Within PET-OMat-S (machine-learned potential), a nanosheet of VSSe (biaxially strained in plane by +0.5%) (remark: without LO-TO splitting) is found to have a highest-frequency Γ mode without LO–TO splitting of 377 cm^-1.
Within PBEsol, 24R-SiC [R3m] (+0.5% equibiaxial strain in (0001)) is found to have an out-of-plane strain ε_⊥ for the (0001) orientation of -0.105 %.
HfZr2Ti3N6 [Cm] (ε_biax = +3% in the (001) plane, all other strains zero) was studied in PBEsol, where its mean density of states in a window of roughly ±0.4 eV centred on E_F equals 0.402 states/eV per atom, its E_strained − E_unstrained equals 36.79 meV per atom and its mean in-plane stress σ_∥ (positive = tensile) equals 17.46 GPa.
Within PET-OMat-S (machine-learned potential), TaTi3Si4 [Pmmm] (ε_[001] = +2%, uniaxial) is found to have a cell volume per atom of 15.1 Å3/atom.
Within PBEsol, YSc3InN5 [Cm] (+2% equibiaxial strain in (010)) is found to have a distance from nitrogen to the furthest atom in its first coordination sphere of 2.515 Å and an out-of-plane strain ε_⊥ for the (010) orientation of -0.938 %.
Within PBEsol, Ca3Ag3P2As [P-6] is found to have a lowest optical-branch frequency at the BZ center (negative for an imaginary mode) of 82.65 cm^-1.
Within PET-OMat-S (machine-learned potential), Cs2PbSnI6 [P4/mmm] is found to have a formation energy of -1.11 eV per atom.
In the lab, AgGaO2 (Pna21) shows a band gap of 2.19 eV (powder). alpha-AgGaO2 [R-3m] was studied in HSE06, where its calculated minimum direct band gap equals 3.419 eV.
Within PBEsol, ordered Sn0.25Si0.75 [P3m1] is found to have a mean density of states in a window of roughly ±0.4 eV centred on E_F of 0.175 states/eV per atom.
Experimentally, SnO (P4/nmm) has a volume of 18.13 Å³/atom (296 K, diffraction). Within LDA, alpha-SnO [P4/nmm] is found to have a cell volume per atom of 16.7 Å3/atom.
ordered Ta0.5Nb0.5Co2 [P-6m2] was studied in PBEsol, where its cell volume per atom equals 12.2 Å3/atom.
SrH2 [Pnma] (lattice fixed to that of BaH2) was studied in PBEsol (remark: doubtful), where its directionally averaged hole effective mass (harmonic mean) equals 2.486 m_e.